Computed values

GGA-PBEsol gives Al$_3$La$_3$Si$_2$Zn (P-62m, no. 189) a B$_0$ of 76 GPa.

r2SCAN+rVV10 predicts that 1T-HfSe2 (P-3m1) (-1.6% uniaxial strain along [11-20]) has a calculated direct band gap of 1.613 eV. Experiment gives unstrained HfSe2 (1T, P-3m1) a smallest direct gap of 2.02 eV (reflectivity).

r2SCAN+rVV10 gives CrNbC2 (Pmm2) a density of electronic states g(E) within roughly 0.2 eV on either side of the Fermi level of 0.757 states/eV per atom and an avg. Fermi velocity v$_F$ of 2.680 10⁵ m/s.

r²SCAN predicts that FeLaO$_6$Ra$_2$ (Fm-3m, no. 225) (remark: not the ground state) has a largest local magnetic moment (spin contribution) of 2.569 μB.

SCAN+rVV10 gives SbScSe$_3$ (P2$_1$/m, no. 11) (remark: doubtful: it includes the strain energy of another functional's geometry) a heat of formation of -1.05 eV/atom.

GGA-PBEsol gives CHfN$_3$Ti$_3$ (P4mm, no. 99) a heat of formation of -1.67 eV/atom.

GGA-PBEsol gives Ga$_3$Mo$_3$Nb$_3$ScTi$_2$ (Cmm2, no. 35) (remark: doubtful: it relaxed to a cell whose proportions differ from the given one's by over 8%) a density of electronic states g(E) within roughly 0.4 eV on either side of the Fermi level of 0.570 states/eV per atom, a G$_{Hill}$ of 75.37 GPa, a Hill-averaged Young's modulus of 195.7 GPa, a maximum zone-centre vibrational frequency of the computational cell of 289.8 cm-1, a mixing energy relative to TiNbMoGa and ScNbMoGa in the P4mm structure of 5.368 meV per atom and a ν$_H$ of 0.298.

HSE gives CaS$_2$Se$_3$Sn$_4$ (Cm, no. 8) a calculated direct band gap of 0.675 eV.

MACE-MPA-0 (machine-learned potential) predicts that CSiSn (Cm, no. 8) (in the GeSiC lattice) (remark: doubtful: it relaxed to a cell whose proportions differ from the given one's by over 8%) has a lowest optical phonon frequency at Γ (imaginary shown as negative) of 47.72 cm-1.

HSE predicts that InO$_2$Sb (P6$_3$/mmc, no. 194) (remark: without LO-TO splitting) has a highest phonon wavenumber at q = 0 (without LO–TO splitting) of 547 cm-1.

HSE12 gives AgRhW$_2$ (Pmm2, no. 25) (in the W$_2$IrRh lattice) a calculated band gap of 0.00 eV.

r²SCAN predicts that Nb$_2$RuTa$_2$ (I4/mmm, no. 139) has a B$_0$ of 219 GPa.

MACE-MPA-0 (machine-learned potential) gives GeSnSr$_2$Zn$_2$ (P-6m2, no. 187) a heat of formation of -0.51 eV/atom.

PET-OMAD-S (machine-learned potential) predicts that PdSnTe$_2$ (R-3m, no. 166) has an elastic stiffness constant C$_{44}$ of 49.14 GPa, a ν$_H$ of 0.324, an aggregate compressional wave velocity V$_P$ of 3.588 km/s, a v$_t$ (polycrystal) of 1.833 km/s and a θ$_D$ from the mean sound velocity of 209.3 K.

HSEsol gives ScSnY (P4/nmm, no. 129) a volume of 25.7 Å^3/atom.

PET-OMat-S (machine-learned potential) predicts that CsCoSe2 (C2/m) has a volume of 24.4 Å^3/atom.

vdW-DF3-opt2 predicts that CuGaAl (F-43m) has a lowest optical phonon frequency at Γ (imaginary shown as negative) of 185.4 cm-1.

PET-MAD-S 1.6 (machine-learned potential) gives SrCaPtAu (F-43m) a B$_0$ of 56 GPa.

WC predicts that Fe$_4$GeSi$_3$Y$_2$ (Amm2, no. 38) (ε$_{biax}$ = -2.4% in the (001) plane) has a density of electronic states g(E) within roughly 0.2 eV on either side of the Fermi level of 0.973 states/eV per atom.

LDA (VWN) predicts that 1T-tantalum(IV) selenide (+1.6% axial strain along [11-20] at fixed cross-section) has a density of electronic states g(E) within roughly 0.2 eV on either side of the Fermi level of 0.565 states/eV per atom and an avg. Fermi velocity v$_F$ of 4.856 10⁵ m/s.

HSE gives Co$_2$LiP$_2$ (I4/mmm, no. 139) (in the MgCo$_2$P$_2$ lattice) a density of electronic states g(E) within roughly 0.2 eV on either side of the Fermi level of 0.183 states/eV per atom.

PET-OMat-S (machine-learned potential) predicts that BiK$_2$Te$_4$Y (P2/m, no. 10) has a B$_0$ of 26 GPa.

HSE gives BaN$_2$S$_2$Sr$_4$ (C2/m, no. 12) a m$_e$* of 0.33 m0.

GGA-PBEsol predicts that InAl (C2/m) has a volume of 21.2 Å^3/atom.

GGA-PBEsol predicts that CsNa$_2$S$_2$SbSe$_2$ (Fmm2, no. 42) has an ε$_∞$ (isotropic average) of 4.503 and a directionally averaged long-wavelength refractive index of 2.122.

GGA-PBEsol gives HfRu$_2$Si$_2$ (I4/mmm, no. 139) a density of electronic states g(E) within roughly 0.2 eV on either side of the Fermi level of 0.363 states/eV per atom, a G$_{Hill}$ of 83.48 GPa, a Hill-averaged Young's modulus of 221.2 GPa, an elastic stiffness constant C$_{11}$ of 313.1 GPa, an elastic stiffness constant C$_{12}$ of 166.7 GPa and an elastic stiffness constant C$_{13}$ of 148.4 GPa.

GGA-PBEsol predicts that MgSe$_3$TeZn$_3$ (Amm2, no. 38) (+3% (001) biaxial strain, out-of-plane dimension fixed) (remark: without LO-TO splitting) has a highest phonon wavenumber at q = 0 (without LO–TO splitting) of 256 cm-1.

WC predicts that β-Ga2O3 (C2/m) has a calculated direct band gap of 2.180 eV. Experimentally, it has a smallest direct gap of 4.9 eV (β, ARPES).

r²SCAN predicts that Al$_2$RuTi$_3$ (P4/mmm, no. 123) has a density of electronic states g(E) within roughly 0.4 eV on either side of the Fermi level of 0.816 states/eV per atom and a maximum zone-centre vibrational frequency of the computational cell of 344.0 cm-1.

MACE-MPA-0 (machine-learned potential) gives MnPbTi (P6$_3$/mmc, no. 194) a volume of 18.4 Å^3/atom.

DD-r2SCANH gives Cs2Rb2CdP2 (R-3m) (on the lattice of Cs2K2CdP2) a calculated band gap of 1.86 eV.

r²SCAN gives CCdZr$_3$ (Pm-3m, no. 221) a density of electronic states g(E) within roughly 0.2 eV on either side of the Fermi level of 0.504 states/eV per atom, a ħω_p (directional average) of 3.724 eV and a ρ$_{0λ}$ averaged over transport directions of 16.24 10⁻¹⁶ Ω m².